First-principles data

r2SCAN+D4 predicts that ordered Ga0.5Al0.5N (R-3m) (at a pressure of 6 GPa) has a calculated minimum direct band gap of 3.368 eV. sX-LDA gives LaNbS4 (P2/c) a calculated minimum direct band gap of 1.604 eV. MN12-SX gives TlAlPAs (P-4m2) a calculated minimum direct band gap of 0.867 eV. GGA-PBEsol predicts that Pb2MgSnTe4 (R3m) (on the lattice of Pb2CdSnTe4) has a calculated minimum direct band gap of 0.460 eV. revTPSS gives GeBi2SeTe3 (R3m) ((11-20) plane strained biaxially by +3.6%, remaining dimensions unchanged) (remark: doubtful: the gap is so narrow that the bands may be crossed or inverted) a calculated minimum direct band gap of 0.221 eV. PBEsol+D3(BJ) predicts that KBaAs (F-43m) (constrained to the KBaP lattice) has a calculated minimum direct band gap of 1.165 eV. DD-PBE0 predicts that YSc2GaN4 (Pmm2) (constrained to the YIn2GaN4 lattice) has a calculated minimum direct band gap of 3.788 eV. HSE predicts that RbSnH2 (C2) has a calculated minimum direct band gap of 2.494 eV. HSE06+D3(BJ) gives Y3H3I2ClBr3 (Cm) (constrained to the Ac3H3I2ClBr3 lattice) a calculated minimum direct band gap of 4.223 eV. DD-r2SCANH predicts that ordered Ga0.75Al0.25N (P-43m) (+0.8% biaxial strain parallel to (001)) has a calculated minimum direct band gap of 3.987 eV. Experimentally, Ga0.75Al0.25N (alloy, P63mc) has a band gap of 3.95 eV (film, 106 nm, 300 K, spectroscopic ellipsometry). LDA gives GaS (R-3m) (-1.5% uniaxial strain along [0001], other dimensions held) a calculated minimum direct band gap of 1.342 eV. Experiment gives GaS (3-layer polytype, R-3m) a band gap of 2.55 eV (film, room-temperature photoluminescence). HSE predicts that LaAlSe2 (P21) has a calculated minimum direct band gap of 1.275 eV. LDA (VWN) predicts that RbCaAt3 (P63/mmc) has a calculated minimum direct band gap of 2.165 eV. r2SCAN+SOC predicts that CsTlTeSe4 (Cm) has a calculated minimum direct band gap of 1.134 eV. LDA gives YSc2InN4 (P4mm) (+2.25% biaxial strain parallel to (001)) a calculated minimum direct band gap of 0.339 eV. HSEsol+SOC predicts that CaSF (C2/m) has a calculated minimum direct band gap of 3.063 eV, a GH of 23.62 GPa, a Hill-averaged Young's modulus of 63.52 GPa and a ν (Hill average) of 0.345.